Computed values

A nanosheet of MoS3SeW [Pm] (layer count 1) was studied in DFT-LDA (remark: doubtful), where its valence band maximum below the vacuum level equals 6.17 eV. Within BLYP, a (100) slab of theta-Al2O3 (slab thickness = 17.4 Å) is found to have a valence band maximum below the vacuum level of 6.66 eV. A (010) slab of O4SiSn [Cmmm] (slab thickness = 9.7 Å) was studied in DFT-LDA, where its valence band maximum below the vacuum level equals 7.26 eV. The (11-20) surface of CdSiCTe [R3m] (5.8 Å film) was studied in r²SCAN, where its valence band maximum below the vacuum level equals 5.33 eV. Within DFT-LDA, a nanosheet of Bi4SeTe5 [P2/m] (N = 2 layers) is found to have a valence band maximum below the vacuum level of 5.28 eV. A nanosheet of Hf2SSe3 [Pm] (N = 2 layers) was studied in HSE06@PBE, where its valence band maximum below the vacuum level equals 6.12 eV. Within HSE06@PBE, a nanosheet of AlIn5Te6 (remark: doubtful) is found to have a valence band maximum below the vacuum level of 5.68 eV. Within AM05, a (10-10) slab of wurtzite AlP (slab thickness = 6.7 Å) is found to have a valence band maximum below the vacuum level of 5.55 eV. Within BLYP+D3(BJ), a nanosheet of Ga4S2SeTe (remark: doubtful) is found to have a valence band maximum below the vacuum level of 5.44 eV. A neutral Se-on-Te antisite defect (next to 2 Bi and 1 Sc) in a sheet of BiScSeTe2 (20-atom host supercell) was studied in revTPSS (remark: doubtful), where its valence band maximum below the vacuum level equals 5.46 eV. A (010) slab of O2PbZn [P2_1/m] (slab thickness = 16.5 Å) was studied in GGA-PBEsol (remark: doubtful: the cells may differ in a second way, such as a distortion that only some of them made, so their differences needn't come from the stated change), where its valence band maximum below the vacuum level equals 4.87 eV. Within GGA-PBE, a (11-20) slab of In2PSb [R3m] (slab thickness = 6.6 Å) is found to have a valence band maximum below the vacuum level of 4.82 eV. The (11-20) surface of GaAlAsBi [R3m] (12.6 Å film) was studied in PBE+D4, where its valence band maximum below the vacuum level equals 4.36 eV. Within GGA-PBEsol, a (001) slab of alpha-F2Pb [Pnma] (slab thickness = 7.6 Å) is found to have a valence band maximum below the vacuum level of 6.44 eV. Within PW91, the (0001) surface of SrCd2P2 [P-3m1] (7.3 Å film) is found to have a valence band maximum below the vacuum level of 4.22 eV. A nanosheet of Pt3SSe5 [P31m] (N = 3 layers) was studied in DFT-LDA (remark: doubtful), where its valence band maximum below the vacuum level equals 5.20 eV. A (100) slab of BCu2GaSe4 [I-4] (slab thickness = 5.3 Å) was studied in DFT-LDA, where its valence band maximum below the vacuum level equals 5.57 eV. Within PBE+D3(BJ), a sheet of Ga6TeSe5 [Cm] (2 layers) (remark: doubtful) is found to have a valence band maximum below the vacuum level of 5.19 eV. A nanosheet of HSi3 was studied in GGA-PBEsol, where its valence band maximum below the vacuum level equals 4.79 eV. Within revPBE+D3(BJ), a nanosheet of Ga2SeTe [P3m1] (layer count 1) (remark: doubtful) is found to have a valence band maximum below the vacuum level of 5.24 eV. A (110) slab of rutile O2Ti [P4_2/mnm] (slab thickness = 12.9 Å) was studied in GGA-PBEsol, where its valence band maximum below the vacuum level equals 7.25 eV. As measured, it has an ionisation energy of 8.2 eV ((110) face). A (010) slab of Ba2Ge [Pnma] (slab thickness = 5.5 Å) was studied in GGA-PBE, where its valence band maximum below the vacuum level equals 0.22 eV. A nanosheet of Bi3SbSe6 was studied in PBE+D4 (remark: doubtful), where its valence band maximum below the vacuum level equals 5.93 eV. Within PBE+D3(BJ), a nanosheet of beta-InSe (N = 2 layers) is found to have a valence band maximum below the vacuum level of 5.67 eV.